Calculations on CrBa2TeO6 (#225) with DFT-PBEsol yield a magnetic moment per atom of 0.21 μ_B/atom. With rev-vdW-DF2+U, we obtain for M'-gadolinium tantalate a magnetic moment per atom of 1.17 μ_B/atom. Measurements on GdTaO4 (C2/c) find a saturation moment per atom of 1.147 μB (powder, saturating magnetisation at 2 K and 9 T). Calculations on WV6O12 (#148) with PBEsol+U yield a magnetic moment per atom of 0.63 μ_B/atom. With PBEsol+U+SOC, we obtain for VO2 (Fm-3m) (on the lattice of CrO2) a magnetic moment per atom of 0.33 μ_B/atom.